{"compound": "(11-20)-oriented trigonal ordered In0.5Ga0.5As surface", "space_group": "P3m1", "system": "4.2 Å film", "method": "r²SCAN+D3(BJ)", "ionization energy [eV]": 5.7}
{"compound": "tetragonal KGaF4 (potassium tetrafluorogallate)", "space_group": "I-4m2", "system": "(100) surface, 11.2 Å film", "method": "DFT (PBEsol)", "ionization energy [eV]": 8.5}
{"compound": "(0001)-oriented rhombohedral diindium trioxide surface", "system": "4.9 Å film", "method": "PBE+D3(BJ)", "ionization energy [eV]": 5.7, "expt.": "In2O3 (Ia-3): ionisation energy = 8.15 eV"}
{"compound": "rucklidgeite (PbBi2Te4)", "system": "isolated sheet, 2 layers", "method": "vdW-DF-cx", "ionization energy [eV]": 5.2}
{"compound": "(001)-oriented monoclinic Ge1 N2 O1 Si1 surface", "space_group": "P2_1", "system": "9.6 Å film", "method": "HSE06@PBE", "ionization energy [eV]": 7.4}
{"compound": "orthorhombic Cu1 Hf2 Li1 Se5", "space_group": "Cmcm", "system": "isolated sheet, 2 layers", "method": "DFT (PBEsol)", "ionization energy [eV]": 4.6}
{"compound": "(100)-oriented tetragonal Sc2 Se2 Te1 surface", "space_group": "I-4m2", "system": "8.2 Å film", "method": "DFT (PBE)", "ionization energy [eV]": 5.4}
{"compound": "SiGeO4", "space_group": "P-421m", "system": "(100) surface, 8.7 Å film", "method": "PBE+D3(BJ)", "ionization energy [eV]": 8.3}
{"compound": "(110)-oriented rock-salt baria surface", "space_group": "Fm-3m", "system": "11.9 Å film", "method": "PBE+D4", "ionization energy [eV]": 2.7, "expt.": "BaO (Fm-3m): ionisation energy = 5 eV (photoemission threshold)"}
{"compound": "(110)-oriented tetragonal ordered Hf0.5Zr0.5O2 surface", "space_group": "I4_1/a", "system": "7.1 Å film", "method": "DFT (PBE)", "ionization energy [eV]": 5.8}
{"compound": "alpha-cristobalite SiO2", "space_group": "P41212", "system": "(001) surface, 8.8 Å film", "method": "MS2", "ionization energy [eV]": 8.2, "expt.": "SiO2 (amorphous): ionisation energy = 9.4 eV"}
{"compound": "Bi2 S2 Se1", "system": "isolated sheet", "method": "PBEsol+D3(BJ)", "remark": "doubtful", "ionization energy [eV]": 6.0}
{"compound": "ZrSiO4", "space_group": "I-4m2", "system": "(100) surface, 5.6 Å film", "method": "r2SCAN meta-GGA", "ionization energy [eV]": 6.1}
{"compound": "(110)-oriented thortveitite-type YPS surface", "system": "5.4 Å film", "method": "DFT (PBEsol)", "ionization energy [eV]": 6.2}
{"compound": "monoclinic CuP2 (copper diphosphide)", "space_group": "P2_1/c", "system": "(001) surface, 13.7 Å film", "method": "DFT (PBE)", "ionization energy [eV]": 5.3}
{"compound": "orthorhombic SnS (stannous sulfide)", "space_group": "Pnma", "system": "(010) surface, 8.1 Å film", "method": "DFT (PBEsol)", "ionization energy [eV]": 5.1, "expt.": "SnS (Pnma): ionisation energy = 4.71 eV (single crystal, 300 K, XPS)"}
{"compound": "wurtzite InAs", "space_group": "P63mc", "system": "(10-10) surface, 7.4 Å film", "method": "RPBE", "ionization energy [eV]": 4.7, "expt.": "InAs (F-43m): ionisation energy = 5.3 eV (photoemission threshold)"}
{"compound": "MgTiO3 (magnesium titanium trioxide)", "system": "isolated sheet", "method": "DFT (PBE)", "ionization energy [eV]": 5.2}
{"compound": "(0001)-oriented phenacite-type trigermanium tetranitride surface", "system": "4.7 Å film", "method": "DFT (PBE)", "ionization energy [eV]": 6.1}
{"compound": "(10-11)-oriented rhombohedral As3 P1 surface", "space_group": "R-3m", "system": "5.4 Å film", "method": "HSEsol", "ionization energy [eV]": 4.4}
{"compound": "alpha-germanium(II) selenide", "system": "isolated sheet, 4 layers", "method": "HSE06@PBE", "ionization energy [eV]": 4.8, "expt.": "GeSe (orthorhombic layered, Pnma): ionisation energy = 5.48 eV (XPS)"}
{"compound": "orthorhombic Li2SiO3 (dilithium metasilicate)", "space_group": "Cmc2_1", "system": "(110) surface, 13.7 Å film", "method": "r²SCAN+D4", "ionization energy [eV]": 7.1}
{"compound": "monoclinic Bi1 Sb3 Te6", "space_group": "Cm", "system": "isolated sheet, 1 layer", "method": "r²SCAN+rVV10", "ionization energy [eV]": 5.2}
{"compound": "(11-20)-oriented trigonal ordered Si0.5Ge0.5 surface", "space_group": "P3m1", "system": "7.9 Å film, hydrogen-capped", "method": "PBE+rVV10L", "ionization energy [eV]": 4.6}